With PBE, we obtain for GeSiO4 in Cmmm (ε_[100] = +0.5%, uniaxial) an energy relative to the unstrained cell of 0.220 meV/atom and a uniaxial stress, positive in tension of 2.147 GPa.
Calculations on M'-type YTaO4 ((001) biaxial strain, ε = -1.5%) with PBEsol yield a computed smallest direct gap of 4.382 eV. Experimentally, unstrained YTaO4 (C2/c) has an optical gap of 5.0 eV (single crystal, absorption edge from Tauc plots of polarized transmittance).